Computed values

Task: estimate the HSE result for Ba₂Eu₂InGa₃Al₄ in I4mm, No. 107.
Answer: volume 27.2 A^3/atom

Task: estimate the vdW-DF-cx result for NbTe₂ in R3m, No. 160.
Answer: volume 25.9 A^3/atom
As measured, NbTe2 (C2/m) has a volume of 26.20 Å³/atom (diffraction).

Q: What does GGA-PBEsol give for GaAl₃P₂Sb₂ in P4̄m2, No. 115 (-1% uniaxial strain parallel to [001])?
A: The volume is 24.2 A^3/atom.

Q: What does HSE give for Tl₂SnPbSe₃ in Cm, No. 8?
A: The volume is 31.4 A^3/atom.

Task: estimate the r²SCAN result for VRh in Pm3̄m, No. 221.
Answer: volume 13.9 A^3/atom
When VRh (P4/mmm) is measured, the volume is 13.58 Å³/atom (diffraction).

Q: What does r2SCAN+rVV10 give for GeC in R3m?
A: The volume is 11.8 A^3/atom.

Q: What does HSE give for YCuGe in P6₃mc, No. 186?
A: The volume is 19.1 A^3/atom.

Task: estimate the LDA result for ScSb in P6₃/mmc, No. 194.
Answer: volume 29.3 A^3/atom
In the lab, ScSb (Fm-3m) shows a volume of 25.14 Å³/atom (diffraction).